DFT results

DFT (PBEsol) run on MgHgZn2S4 [R3m], (11-20) surface, 3.9 Å film finished: calculated Eg^dir = 2.548 eV
PBE0@PBE run on SnHfSr2O6 (100) surface [I4/m, no. 87], thickness t = 8.5 Å finished: calculated Eg^dir = 4.983 eV
hybrid DFT (HSE06) run on ZnSrBaP2 (100) surface [Cmc2_1, no. 36], thickness t = 4.2 Å finished: calculated Eg^dir = 1.490 eV
DFT (LDA) run on W2SeTe3 [Pmc21] finished: calculated Eg^dir = 0.905 eV
hybrid DFT (HSE06) run on InAlNSb [P3m1], (11-20) surface, 7.8 Å film finished: calculated Eg^dir = 0.446 eV
HISS run on bismuth sulfobromide [P2_1/m, no. 11], two-dimensional crystal, 5-layer finished: calculated Eg^dir = 2.849 eV, direction-averaged hole mass mh (harmonic mean) = 1.292 m_0 [observed: BiSBr (Pnma): smallest direct gap 1.97 eV (nanostructure, diffuse reflectance)]
rev-vdW-DF2 run on SrTiO3 [R-3], (11-20) surface, 8.0 Å film finished: calculated Eg^dir = 3.554 eV [observed: bulk SrTiO3 (cubic perovskite, Pm-3m): smallest direct gap 3.75 eV (Γ-Γ)]
hybrid DFT (HSE06) run on zinc diphosphide (100) surface [Pna2_1, no. 33], thickness t = 9.2 Å finished: calculated Eg^dir = 2.389 eV [observed: bulk ZnP2 (P41212): smallest direct gap 2.46 eV (optical spectra)]
mTASK run on AuSrSbTe3 (010) surface [P2_1/m, no. 11], thickness t = 8.8 Å finished: calculated Eg^dir = 1.468 eV
DFT (PBEsol) run on silver chloride (11-20) surface [R3m, no. 160], thickness t = 6.3 Å finished: calculated Eg^dir = 1.970 eV [observed: bulk AgCl (Fm-3m): smallest direct gap 5.15 eV (single crystal, direct transition at zone centre)]
HSE06+D3 run on boron monoselenide [P-3m1, no. 164] finished: calculated Eg^dir = 4.166 eV, direction-averaged hole mass mh (harmonic mean) = 0.626 m_0
HSE06+D3 run on SnKFBr2 [P2_1/m, no. 11], two-dimensional crystal, 2-layer finished: calculated Eg^dir = 3.966 eV
DFT (PBEsol) run on Hg2NaKBr6 (11-20) surface [R-3, no. 148], thickness t = 14.2 Å finished: calculated Eg^dir = 2.514 eV
DFT (r2SCAN) run on Ga5P3As2 [C2], (100) surface, 4.4 Å film finished: calculated Eg^dir = 0.504 eV [observed: GaP0.6As0.4 (alloy, F-43m): smallest direct gap 2.16 eV (polycrystal, 1e+17 carriers per cm³, 300 K, electroreflectance)]
hybrid DFT (HSE06) run on tin(II) monofluorophosphate [P2_1/c, no. 14], two-dimensional crystal, 2-layer finished: calculated Eg^dir = 4.728 eV
hybrid DFT (HSE06) run on AlGaAsSb (11-20) surface [R3m, no. 160], thickness t = 10.4 Å finished: calculated Eg^dir = 1.425 eV
hybrid DFT (HSE06) run on BaCaCdAs2 [Cmc21], (110) surface, 8.6 Å film finished: calculated Eg^dir = 1.348 eV
r²SCAN+D3(BJ) run on ordered Cd0.6Hg0.4Te (100) surface [Imm2, no. 44], thickness t = 6.9 Å finished: calculated Eg^dir = 1.479 eV
HSE06+D3(BJ) run on SbSeCl [P2_1/m, no. 11], two-dimensional crystal, 3-layer finished: calculated Eg^dir = 1.741 eV, direction-averaged hole mass mh (harmonic mean) = 1.188 m_0
HISS run on SrHOBr (010) surface [C2/m, no. 12], thickness t = 4.2 Å finished: calculated Eg^dir = 6.201 eV
rev-vdW-DF2 run on Bi2Sb2STe5 [Cm], sheet, 1 layer finished: calculated Eg^dir = 1.003 eV
HISS+SOC run on PbSn2Te3 [Immm], (010) surface, 12.7 Å film finished: calculated Eg^dir = 0.618 eV
EV93 run on KCs2I3 [P-3m1, no. 164] finished: calculated Eg^dir = 4.510 eV
r²SCAN+SOC run on ScBr3 [R-3] finished: calculated Eg^dir = 3.406 eV [observed: optical gap 3.5 eV (p to d band edge, approximate, optical absorption)]